{"formula": "NaCl-type scandium monoselenide", "xc": "DFT (PBEsol)", "lattice constant a [Å]": 5.402, "density [g/cm³]": 5.221, "mean distance to the nearest neighbour [Å]": 2.701, "observed": "a = 5.437 Å (diffraction)"}